crystal & symmetry & system & method & remark & result & measured \\
\hline
Ca2Co3NiSi4 & C222 & - & PET-OMat-S (machine-learned potential) & - & isotropic shear modulus μ (Hill approximation) 70.94 GPa; Hill Young's modulus EH 174.7 GPa; Poisson's ratio from the Hill-averaged bulk and shear moduli 0.232; longitudinal wave velocity of the polycrystalline aggregate 6.560 km s⁻¹; S-wave velocity of the polycrystalline material 3.877 km s⁻¹; elastic Debye temperature θD 517.8 K & - \\
cubic HfSiO4 & F-43m & +1.2% uniaxial deformation along [110] & AM05 & - & strain energy Es 0.668 meV atom⁻¹; σ_uniaxial (tensile > 0) 0.775 GPa & - \\
Pd5Ag & C2/m & - & EAM (force field) & - & average volume per atom 15 A^3/atom & - \\
cubic U-Ni-In compound UNi4In & F-43m & +0.5% uniaxial deformation along [110] & DFT-PBEsol & - & density of states within about 0.2 eV of the Fermi energy 1.520 states/eV per atom; spin polarisation near the Fermi level 27.05 %; maximum local spin moment 0.265 μB; strain energy Es 0.220 meV atom⁻¹; σ_uniaxial (tensile > 0) 0.864 GPa & - \\
Fe3Al & Fm-3m & - & DFT-PBEsol & - & average volume per atom 11 A^3/atom & - \\
PuGe & Pnma & +0.5% biaxial strain in the (100) plane & DFT-HSE06 & - & computed band-gap energy 0.0 eV & - \\
monoclinic CI3F3Si & C2/m & P = 3 GPa & TASK & - & computed band-gap energy 3.9 eV & - \\
Ba3PSb & Pmmn & - & DFT-HSE06 & - & lowest photon energy hν with α ≥ 10 μm⁻¹ 2.075 eV; reflectance at 589 nm 33.59 %; n at 589 nm 3.678; Im(ñ) at 589 nm 0.518; n at 193 nm 1.348; Im(ñ) at 193 nm 1.713 & - \\
orthorhombic Fe-Co compound Fe3Co & Cmmm & - & DFT (LDA) & - & density of states within about 0.2 eV of the Fermi energy 0.938 states/eV per atom; mean Fermi speed 3.096 10⁵ m/s; spin polarisation near the Fermi level -7.96 %; maximum local spin moment 2.399 μB & - \\
monoclinic benzene (C6H6) & - & -1.5% (001) biaxial strain & optB88-vdW & - & electron effective mass 1.59 m_e & - \\
monoclinic bismuth sulfide BiS2 & C2/m & +0.8% uniaxial deformation along [001] & HSE06+D3(BJ) & - & computed minimum direct energy gap 1.942 eV & - \\
tetragonal calcium nickel antimonide CaNi2Sb2 & I4/mmm & keeping the SrNi2Sb2 lattice & DFT (LDA) & - & density of states within about 0.2 eV of the Fermi energy 0.491 states/eV per atom & - \\
tetragonal lithium manganese chloride Li2MnCl4 & I-42m & ↑↑↓ & DFT-HSE06 & - & net spin moment 0.2 μ_B/atom & - \\
Ba2InO3Br & P4/nmm & - & MS1 & - & electron effective mass 0.35 m_e & - \\
hexagonal sodium scandium gallium nitride Na3Sc3Ga2N6 & P-6 & +0.8% (0001) biaxial strain & DFT-HSE06 & - & computed band-gap energy 0.8 eV & - \\
monoclinic CuSF & C2/m & - & DFT-r2SCAN & - & density of states within about 0.2 eV of the Fermi energy 0.438 states/eV per atom & - \\
orthorhombic Cu-Pd-In compound CuPd4In & Cmmm & - & r2SCAN+rVV10 & - & formation enthalpy -0.3 eV/atom & - \\
monoclinic Ni-Pt-Ag-Cu compound NiPtAg4Cu10 & Pm & - & DFT-r2SCAN & - & density of states within about 0.4 eV of the Fermi energy 0.371 states/eV per atom & - \\
L12 PtCu3 & - & +1.5% uniaxial deformation along [110] & DFT-r2SCAN & - & average volume per atom 13 A^3/atom & - \\
tetragonal strontium gold zinc arsenide SrAuZnAs2 & I-4m2 & - & MS2 & - & density of states within about 0.2 eV of the Fermi energy 0.334 states/eV per atom & - \\
hexagonal PbGeTeO6 & P-6c2 & - & DFT-PBEsol & - & mh* (harmonic average over directions) 0.726 m_e & - \\
PdSe2 & Fd-3m & - & r2SCAN+D3(BJ) & - & D_calc 6.436 g/cm^3; mean NN distance 2.501 Å; a-axis length 10.30 Å; minimum nearest-neighbour distance for Pd 2.501 Å & PdSe2 (distorted pyrite-type orthorhombic, Pbca): density = 6.77 g/cm³ \\
trigonal Au-Cd-Sn-Bi compound AuCd2SnBi & P3m1 & - & DFT-PBEsol & - & density of states within about 0.2 eV of the Fermi energy 0.469 states/eV per atom & - \\
trigonal Co-Pd-Ni compound Co4Pd3Ni3 & P3m1 & - & EAM (force field) & - & stiffness matrix element C44 47.84 GPa; Poisson's ratio from the Hill-averaged bulk and shear moduli 0.344; longitudinal wave velocity of the polycrystalline aggregate 4.895 km s⁻¹; S-wave velocity of the polycrystalline material 2.387 km s⁻¹; elastic Debye temperature θD 344.9 K & - \\
Fe5Pt4Pd & Pmmm & at 12 GPa & r2SCAN-L & - & computed band-gap energy 0.0 eV & - \\
rhombohedral ordered Sr0.8Ca0.2Te & R-3m & - & DFT-PBEsol & - & electron effective mass 0.33 m_e & - \\
rhombohedral actinium cadmium bismuth oxide AcCd2BiO6 & R3 & ordered R3 structure with 50% unlike-atom pairs & DFT-PBEsol & - & computed band-gap energy 0.5 eV & - \\
monoclinic Fe-Co-Cu-Au compound Fe2Co2Cu5Au3 & Cm & -1.5% (001) biaxial strain & DFT-r2SCAN & - & average volume per atom 13 A^3/atom & - \\
cubic calcium scandium oxide Ca6Sc2O & Fm-3m & - & SevenNet-l3i5 (machine-learned potential) & without LO-TO splitting & highest optical phonon frequency at Γ 249 cm^-1 & - \\
triclinic C27H22N2O & P-1 & P = 3 GPa & r2SCAN+D3(BJ) & doubtful: the cell isn't fully relaxed & average volume per atom 8 A^3/atom & C27H22N2O (P-1) at ambient pressure: volume = 9.21 Å³/atom (110 K, diffraction) \\
rhombohedral chromium iron sulfide CrFe3S6 & R-3 & - & DFT-HSE06 & - & computed band-gap energy 0.0 eV & - \\
rhombohedral ordered In0.25Sc0.75N & R3m & +3.6% (0001) biaxial strain & evGW0@r2SCAN & - & computed minimum direct energy gap 2.489 eV & - \\